Computed values

sinoite (disilicon dinitride oxide), 10 GPa; PBE+D3; average volume per atom 10.8 Å³/atom; vs experiment: Si2N2O (Cmc21) at ambient pressure: volume 11.82 Å³/atom (diffraction)
Ag3CoO3 [P42/mnm]; PBE+U; net magnetization 0.00 μB per atom